When KOsF<sub>6</sub> (R-3, rhombohedral) is calculated with r2SCANh, the calculated least direct gap is 3.44 eV, the density is 4.87 g/cm³ and the energy above competing phases is -156 meV/atom.
When CsCuZrS<sub>3</sub> (Cmcm, orthorhombic) is calculated with DFT-HSE06, the calculated least direct gap is 1.50 eV. As measured, it has a band gap of 1.42 eV (diffuse reflectance).